{"compound": "CsGeP", "space_group": "P3m1", "method": "PET-OMat-S+D3(BJ) (machine-learned potential)", "cell volume per atom [Å^3/atom]": 28.5}
{"compound": "HfCrPt4", "space_group": "Pmmm", "method": "rev-vdW-DF2", "remark": "not the ground state", "computed energy band gap [eV]": 0.00}
{"compound": "In3Al2P4Sb", "space_group": "Imm2", "system": "on the lattice of In3Al2P4As", "method": "HSE", "computed energy band gap [eV]": 1.23}
{"compound": "GaAl4P5", "space_group": "I-4", "system": "+1% biaxial strain in the (110) plane", "method": "DD-PBE0", "computed energy band gap [eV]": 2.20}
{"compound": "Pt7Ni", "space_group": "Fm-3m", "method": "EAM (force field)", "softest optical mode frequency at q = 0 (negative if unstable) [cm^-1]": 68.76}
{"compound": "Sc4InAl", "space_group": "P-6m2", "method": "r2SCAN+SOC", "cell volume per atom [Å^3/atom]": 22.2}
{"compound": "YGaAl2N4", "space_group": "Pmm2", "method": "BLYP", "remark": "doubtful: it includes the strain energy of another functional's geometry", "E_form [eV atom⁻¹]": -1.13}
{"compound": "CdBe3S2Te2", "space_group": "Pm", "method": "PET-MAD-S 1.6 (machine-learned potential)", "B_0 [GPa]": 62}
{"compound": "Au2B", "space_group": "Pnnm", "method": "HISS", "computed energy band gap [eV]": 0.00}
{"compound": "RuIrO4", "space_group": "Cmmm", "method": "HSE", "cell volume per atom [Å^3/atom]": 10.3}
{"compound": "NbCoGa2", "space_group": "P4/mmm", "system": "-2% uniaxial strain along [100]", "method": "r²SCAN", "mean density of states in a window of roughly ±0.2 eV centred on E_F [states/eV per atom]": 0.403, "average electron speed at the Fermi level [10⁵ m/s]": 4.905, "spin polarization near E_F [%]": -0.54, "highest spin magnetic moment among all atomic sites [μB]": 0.792, "E_strained − E_unstrained [meV/atom]": 3.518, "stress along the uniaxial loading direction (positive for tension) [GPa]": -4.105}
{"compound": "LaRhGa", "space_group": "C2/m", "system": "on the lattice of LaCuGa", "method": "r²SCAN", "mean density of states in a window of roughly ±0.2 eV centred on E_F [states/eV per atom]": 0.711, "ħω_p (directional average) [eV]": 3.329, "direction-averaged resistivity scaling figure of merit (ρ_0λ) [10⁻¹⁶ Ω m²]": 17.47}
{"compound": "Zr6ScGa2O3", "space_group": "C2/m", "method": "BEEF-vdW", "cell volume per atom [Å^3/atom]": 17.0}
{"compound": "NaAgIn2S2Te2", "space_group": "C2", "method": "r²SCAN", "E_form [eV atom⁻¹]": -0.68}
{"compound": "wurtzite GaN", "space_group": "P63mc", "system": "+6.75% shear strain between [11-20] and [1-100]", "method": "GGA-PBEsol", "computed smallest valence-to-conduction band gap at the same k-point [eV]": 1.640, "expt.": "unstrained GaN (P63mc): band gap 3.34 eV"}
{"compound": "Cu2GeS2Se", "space_group": "Imm2", "system": "+0.5% biaxial strain in the (001) plane", "method": "r2SCAN+D3(BJ)-ATM", "mean density of states in a window of roughly ±0.2 eV centred on E_F [states/eV per atom]": 0.038, "E_strained − E_unstrained [meV/atom]": 0.287, "mean in-plane stress σ_∥ (positive = tensile) [GPa]": 0.478}
{"compound": "lithium uranate (Li2UO4)", "space_group": "I4/mmm", "method": "GGA-PBEsol", "remark": "without LO-TO splitting", "highest optical phonon frequency at Γ [cm^-1]": 764}
{"compound": "Sr3Se2Te", "space_group": "P-3m1", "method": "LDA", "cell volume per atom [Å^3/atom]": 30.7}
{"compound": "metallic lithium (Li)", "space_group": "Im-3m", "method": "GGA-PBEsol", "mean density of states in a window of roughly ±0.4 eV centred on E_F [states/eV per atom]": 0.486, "ħω_p (directional average) [eV]": 6.710, "direction-averaged resistivity scaling figure of merit (ρ_0λ) [10⁻¹⁶ Ω m²]": 9.442, "expt.": "plasma energy 6.4 eV (by fitting optical data)"}
{"compound": "SrCaAu2", "space_group": "Amm2", "method": "PET-OMat-S (machine-learned potential)", "cell volume per atom [Å^3/atom]": 28.1}
{"compound": "pyroxene-type BiGaO3", "method": "MACE-MPA-0+D3(BJ) (machine-learned potential)", "E_form [eV atom⁻¹]": -1.78}
{"compound": "Cs4RbCuO2Te", "space_group": "P4/mmm", "system": "+1.12% shear strain between [110] and [001]", "method": "SevenNet-0 (machine-learned potential)", "E_strained − E_unstrained [meV/atom]": 0.032, "stress in shear [GPa]": 0.026}
{"compound": "Mg3ZnO4", "space_group": "P3m1", "system": "+1.5% biaxial strain in the (0001) plane, other dimensions held", "method": "GGA-PBEsol", "E_strained − E_unstrained [meV/atom]": 4.607, "mean in-plane stress σ_∥ (positive = tensile) [GPa]": 4.315}
{"compound": "Pb3GeSn2", "space_group": "P3m1", "method": "LDA", "softest optical mode frequency at q = 0 (negative if unstable) [cm^-1]": 24.75}